DFT results

SnGeSi (Cm), -0.8% biaxial strain in the (001) plane
functional: GFN1-xTB (tight binding)
volume: 25.6 Å³/atom

SbNbO4 (P2_1/c), initially P21/c
functional: r2SCAN
volume: 14.0 Å³/atom
experiment: SbNbO4 (Pna21): volume = 13.47 Å³/atom (diffraction)

AlN (F-43m), +2% biaxial strain parallel to (111)
functional: PBE+D3(BJ)-ATM
volume: 10.8 Å³/atom
experiment: unstrained AlN (P63mc): volume = 10.43 Å³/atom (diffraction)

TaAuLiCl6 (R3), pressure: 1.5 GPa
functional: LDA
volume: 19.9 Å³/atom

BaSrHf2O6 (P4/mmm)
functional: r2SCAN
volume: 14.3 Å³/atom

Co3NiSi8 (Pm-3m)
functional: GFN1-xTB (tight binding)
volume: 13.9 Å³/atom

NiCo3Fe4 (Cmmm), -1% biaxial strain parallel to (001)
functional: LDA
volume: 10.5 Å³/atom

2H-GaSb
functional: PW91
volume: 29.8 Å³/atom

Cu2PF (R-3m), at 6 GPa
functional: PBEsol
volume: 11.5 Å³/atom

MgZnNI (R3m), at 4 GPa
functional: PBE+D3
volume: 16.2 Å³/atom

YLaN2 (P4/mmm)
functional: PBEsol
volume: 16.3 Å³/atom

karrooite (MgTi2O5) (Cmcm), +1% biaxial strain in the (001) plane
functional: rigid-ion Morse (force field)
volume: 11.8 Å³/atom
experiment: unstrained MgTi2O5 (Cmcm): volume = 11.37 Å³/atom (diffraction)

zinc-blende InP (F-43m), -2% axial strain in the [111] direction
functional: GFN1-xTB (tight binding)
volume: 26.4 Å³/atom
experiment: unstrained InP (F-43m): volume = 25.41 Å³/atom (diffraction)

Ga4PN3 (P-43m)
functional: PBE
volume: 13.8 Å³/atom

Al2GaBAs4 (Cm), +1.6% axial strain in the [100] direction
functional: r2SCAN
volume: 20.6 Å³/atom

AsRuO3 (R3m), +1.6% biaxial strain parallel to (0001)
functional: PBEsol
volume: 12.8 Å³/atom

wurtzite ZnSe (P6_3mc)
functional: PW91
volume: 23.5 Å³/atom
experiment: volume = 22.39 Å³/atom (diffraction)

Zr2BiNaO6 (Fm-3m)
functional: AM05
volume: 13.9 Å³/atom

CdPd2 (P6_3/mmc)
functional: PET-MAD-S 1.6 (machine-learned potential)
volume: 17.1 Å³/atom

Pb2Ag5O6 (P-31m)
functional: vdW-DF-C09
volume: 15.3 Å³/atom
experiment: volume = 15.03 Å³/atom (diffraction)

NbWS4 (Cm), +1.6% uniaxial strain along [001]
functional: GFN1-xTB (tight binding)
volume: 16.5 Å³/atom

In2PN (P3m1), at 2 GPa
functional: AM05
volume: 20.2 Å³/atom

TaAlO4 (Cmc2_1), pressure: 10 GPa
functional: r2SCAN
volume: 11.2 Å³/atom
experiment: TaAlO4 (C2/m) at ambient pressure: volume = 11.73 Å³/atom (diffraction)

YGe2InTe5 (P3m1), -3% biaxial strain parallel to (0001)
functional: rev-vdW-DF2
volume: 29.0 Å³/atom

Ni2CoMn (Pmmm), -2.4% axial strain in the [100] direction
functional: PBEsol
volume: 10.5 Å³/atom

CuLiBr2 (P-4m2), -1.5% biaxial strain parallel to (001)
functional: PBE+D3(BJ)
volume: 21.8 Å³/atom

AlGa4InN6 (Cm), +1% biaxial strain parallel to (010)
functional: PBEsol
volume: 12.0 Å³/atom

Ba2SrTi3O9 (Pm), -0.8% biaxial strain in the (001) plane
functional: PBE
volume: 13.1 Å³/atom

Zn2Na2CSe (P4mm), -2.4% axial strain in the [001] direction
functional: PET-OMat-S (machine-learned potential)
volume: 17.9 Å³/atom

fcc Ag
functional: r2SCAN
volume: 17.3 Å³/atom
experiment: volume = 16.87 Å³/atom (diffraction)

CaSrS2 (P4/mmm)
functional: PBEsol+D3
volume: 24.2 Å³/atom

Zn4InAlO7 (P63/mmc)
functional: SevenNet-0 (machine-learned potential)
volume: 12.0 Å³/atom